Simulation summary

Within PBE+D3, 2H-copper(I) aluminate (at 10 GPa) is found to have a mean atomic volume of 9.5 Å³/atom. In experiments on CuAlO2 (P63/mmc) at ambient pressure, the volume is 9.99 Å³/atom (diffraction).